Benchmark for K6NbAs3O (P213)

Volume: calculated: r²SCAN+rVV10 30.02 Å³/atom | expt.: 30.59 Å³/atom (293 K, diffraction)